Calculated properties

compound; symmetry; case; lab value; method; remark; result
fcc copper; -; +1.5% biaxial strain in (110), no Poisson relaxation; unstrained Cu (Fm-3m): electron–phonon coupling constant = 0.08 (femtosecond pump-probe reflectivity); GGA-PBEsol; -; "λe-ph 0.128; mean free path of electrons at 300 K 38.26 nm"
KH2PO3S; Cm; -; -; MACE-MPA-0 (machine-learned potential); -; formation enthalpy -1.65 eV atom⁻¹
Fe3Ir4Ga; P4/mmm; -; -; optB88-vdW; -; magnetic moment per atom 1.49 μ_B/atom
reidite-type hafnium silicate; -; biaxial ε∥ = -1.2%, (110) plane; unstrained HfSiO4 (I41/amd): highest zone-centre phonon = 1018 cm⁻¹ (Raman spectroscopy); r²SCAN; without LO-TO splitting; ω_max(Γ) 923 cm-1
Ba4CuAuO4Cl2; C2/m; -; -; HSE; -; computed Eg 3.54 eV
BaHN; Pnma; -; -; r²SCAN+D3(BJ); -; "lowest zone-center optical phonon frequency (negative if imaginary) 47.86 cm-1; average high-frequency dielectric constant 4.517; static refractive index n(0) averaged over directions 2.125"
Y3Ni2Cu; P4/mmm; -; -; r²SCAN; -; lowest zone-center optical phonon frequency (negative if imaginary) 60.82 cm-1
Y3RuNi2; P4/mmm; lattice fixed to that of Y3RuAu2; -; GGA-PBEsol; -; room-temperature resistivity 17.5 μΩ·cm
Ag3TaTe4; P-43m; -; -; CAM-B3LYP; -; computed Eg 4.46 eV
Hf3Te2; I4/mmm; [100] axis strained uniaxially by +4.5%; -; r²SCAN+D3(BJ); without LO-TO splitting; ω_max(Γ) 177 cm-1
Ba2Mg3Ag; R-3m; -; -; rev-vdW-DF2; -; electronic density of states near the Fermi level (within about 0.2 eV) 0.879 states/eV per atom
TiV2Si2C5; P3m1; -; -; r²SCAN; -; "theoretical density 3.915 g/cc; average nearest-neighbour interatomic distance 1.918 Å; unit-cell edge length a 3.149 Å; cell parameter along the c axis 13.13 Å; mean distance d_avg of the 4 nearest atoms from the V site 1.947 Å"
LuC3O6H3; R3m; -; -; HSE; -; computed minimum direct band gap 5.809 eV
SnGe2; Imm2; -; -; optB88-vdW; -; formation enthalpy 0.03 eV atom⁻¹
R-Nb2O5; C2/m; -3% uniaxial strain along [001]; -; r²SCAN; -; "energy difference ΔE with respect to the unstrained lattice 9.846 meV atom⁻¹; uniaxial stress (tension positive) -8.130 GPa"
MnCu2Ga; P4/mmm; -; -; GGA-PBEsol; not the ground state; magnetic moment per atom 0.59 μ_B/atom